NdFeNi4 (P-6m2, no. 187), -3.6% uniaxial strain along [0001] by MACE-MPA-0 (machine-learned potential) => average volume per atom 14.3 Å³ per atom
CdS (P63mc), -1.5% uniaxial strain along [0001] by MACE-MPA-0 (machine-learned potential) => strain energy per atom 1.150 meV/atom, uniaxial stress (tension positive) -0.922 GPa
AlB3N2As2 (Pmm2, no. 25), at 4 GPa by GW (G0W0 from PBE) => calculated minimum direct band gap 0.977 eV
ordered Cd0.5Hg0.5O (P4/mmm, no. 123), +3% biaxial strain in the (001) plane by DFT-PBE => average volume per atom 14.7 Å³ per atom [lab value: unstrained Cd0.5Hg0.5O (C2/m): volume = 15.04 Å³/atom (diffraction)]
PdSn4 (Ccce, no. 68) by DFT-PBE => E_form -0.22 eV/atom [lab value: formation enthalpy = -135 kJ/mol]
cubic perovskite lanthanum scandium oxide (Pm-3m, no. 221) by DFT-r2SCAN => average volume per atom 13.3 Å³ per atom [lab value: LaScO3 (Pnma): volume = 13.31 Å³/atom (diffraction)]
CuAu-type LiBi, +0.8% uniaxial strain along [100] by DFT-PBEsol (remark: doubtful: the k-mesh, or the interpolation on it, may be too coarse; without LO-TO splitting) => ω_max(Γ) 271 cm-1
MnMoCN (P-6m2) by DFT-PBEsol => net magnetic moment μ 0.42 μ_B/atom
Sr3Cr2InO8 (Pmm2, no. 25) by DFT-r2SCAN => net magnetic moment μ 0.00 μ_B/atom
Na3PaF8 (I4/mmm), +2.4% uniaxial strain along [001] by r2SCANh => calculated band-gap energy 6.02 eV
AlGaP2 (P4/mmm) by PBE+D3 => average volume per atom 16.5 Å³ per atom
ordered Ge0.2Si0.8 (R3m, no. 160), +3.38% shear strain between [11-20] and [1-100] by DFT-PBE => calculated minimum direct band gap 1.133 eV
Al3PAs2 (P3m1), +1.5% biaxial strain in the (0001) plane, other dimensions held by DFT-PBEsol => softest optical mode frequency at q = 0 (negative if unstable) 67.20 cm-1, ⟨ε∞⟩ 9.253
YLuAl2O6 (I-42m) by DFT (LDA) => me* 0.66 m₀
dicopper sulfide (Cu2S) (Pn-3m, no. 224) by DFT-PBE => E_form -0.09 eV/atom [lab value: Cu2S (orthorhombic): formation enthalpy = -79.5 kJ/mol (298 K)]
Al3P2Sb (P3m1, no. 156), on the lattice of Ga3P2Sb by DFT-PBE => bulk modulus K 67 GPa
NbOBrI, 2D sheet by DFT-PBE => harmonic average of the effective mass of holes over crystal directions 3.853 m₀
β-MnO2 (P42/mnm), -2.4% biaxial strain in the (001) plane by PW91 (remark: doubtful: it includes the strain energy of another functional's geometry) => strain energy per atom 32.83 meV/atom
lithium selenoindate (LiInSe2) (P-4m2, no. 115) by SevenNet-l3i5 (machine-learned potential) => softest optical mode frequency at q = 0 (negative if unstable) 64.62 cm-1
GeCrTe3, 2D sheet by DFT-PBEsol => largest atomic spin magnetic moment 2.796 μB
Hf2ZrS5Se (P3m1, no. 156), +1.5% biaxial strain in the (0001) plane by HSE06@PBE => calculated minimum direct band gap 2.247 eV
ordered In0.5Ga0.5S (R3m, no. 160) by PBE+D3(BJ) => softest optical mode frequency at q = 0 (negative if unstable) 56.22 cm-1
CaMg4Nd (F-43m, no. 216) by DFT-r2SCAN (remark: not the ground state) => calculated band-gap energy 0.00 eV
BiSbTe3, 2D sheet, +1% biaxial strain in its plane by MACE-MPA-0+D3(BJ) (machine-learned potential) => strain energy per atom 1.339 meV/atom, average in-plane stress (tensile positive) 0.655 N/m